Calculated properties

Ag2GeTe2S [Cmc2_1] (at 3 GPa) was studied in rev-vdW-DF2, where its atomic volume equals 26.9 Å³ per atom. MgBeSe2 [P-4m2] was studied in r²SCAN, where its atomic volume equals 21.5 Å³ per atom. Within r²SCAN, In4SiGeS2Te4 [Amm2] (at 1 GPa) (remark: doubtful: this method may have relaxed the cell to another structure than the given one) is found to have an atomic volume of 26.5 Å³ per atom. Fe3GaSi2 [P6/mmm] (-0.8% biaxial strain in the (0001) plane) was studied in HSE03, where its atomic volume equals 13.9 Å³ per atom. HfZrGe2As2 [P4mm] was studied in optB88-vdW, where its atomic volume equals 19.3 Å³ per atom. Within PBEsol, ZrPtIn [F-43m] is found to have an atomic volume of 21.5 Å³ per atom. Within PET-OMat-S (machine-learned potential), wurtzite MgSe (-4.5% biaxial strain in the (10-10) plane) is found to have an atomic volume of 25.7 Å³ per atom. Ba3FeBi2O9 [P-3m1] (at 3 GPa) was studied in PBEsol, where its atomic volume equals 14.4 Å³ per atom. Within r²SCAN, Ag2ZnSnS4 [I-42m] (+1% biaxial strain in the (110) plane) is found to have an atomic volume of 23.2 Å³ per atom. Ba4As2HBr [R-3m] was studied in PET-OMAD-S (machine-learned potential), where its atomic volume equals 34.3 Å³ per atom. Within PET-MAD-S 1.6 (machine-learned potential), cotunnite HfO2 (+2.4% biaxial strain in the (001) plane) is found to have an atomic volume of 10.2 Å³ per atom. In the lab, unstrained HfO2 (P21/c) shows a volume of 11.53 Å³/atom (diffraction). NbNi3 [Pm-3n] was studied in PET-OMat-S (machine-learned potential), where its atomic volume equals 12.6 Å³ per atom. Experimentally, NbNi3 (Pmmn) has a volume of 12.32 Å³/atom (diffraction). Within r²SCAN, PdNiO2 [R-3m] (-0.5% biaxial strain in the (0001) plane) is found to have an atomic volume of 10.5 Å³ per atom. CaAl2Ga4 [I4/mmm] was studied in r2SCAN+SOC, where its atomic volume equals 18.6 Å³ per atom. Within PET-OMat-S (machine-learned potential), IrPt2Cu [Pmmm] is found to have an atomic volume of 14.5 Å³ per atom. TaZrC2 [Pmmn] was studied in r²SCAN, where its atomic volume equals 12.0 Å³ per atom. Within HISS+SOC, Ta2Ru3In [P4/mmm] is found to have an atomic volume of 15.6 Å³ per atom. Within PBEsol, AgAu5TaNbS8 [P-4m2] is found to have an atomic volume of 25.3 Å³ per atom. Within PBEsol, In5AlAs6 [R3] is found to have an atomic volume of 27.2 Å³ per atom. Cd2Zn5O7 [R3m] was studied in r²SCAN, where its atomic volume equals 12.9 Å³ per atom. Si2GeSn [Cm] was studied in HSE06, where its atomic volume equals 19.2 Å³ per atom. RuCo2Ni2 [R-3m] (-0.8% biaxial strain in the (0001) plane) was studied in MACE-MPA-0 (machine-learned potential), where its atomic volume equals 11.7 Å³ per atom. Pd4InGaAl4 [C2/m] (-2% uniaxial strain along [001]) was studied in HSE06, where its atomic volume equals 16.6 Å³ per atom. BaMgTe2 [R3m] was studied in PET-MAD-S 1.6 (machine-learned potential), where its atomic volume equals 33.9 Å³ per atom. PdAuSn4 [P4/mmm] was studied in SCAN, where its atomic volume equals 23.3 Å³ per atom. Mg2SeTe [R3m] was studied in PBEsol, where its atomic volume equals 29.6 Å³ per atom. Rb2TeSOF4 [Cm] was studied in r²SCAN, where its atomic volume equals 20.2 Å³ per atom. ScMg3AlO6 [R3m] was studied in MACE-MPA-0 (machine-learned potential), where its atomic volume equals 11.6 Å³ per atom. HgCd4Se4Te [Imm2] was studied in HSE06, where its atomic volume equals 30.3 Å³ per atom. CaSn2S3 [I4/mmm] was studied in PBEsol, where its atomic volume equals 23.4 Å³ per atom. Ti2RuPtGa2 [P-6m2] was studied in PBEsol, where its atomic volume equals 14.6 Å³ per atom. Within PBEsol, SrCa2Tl2As4 [C2/m] is found to have an atomic volume of 29.1 Å³ per atom.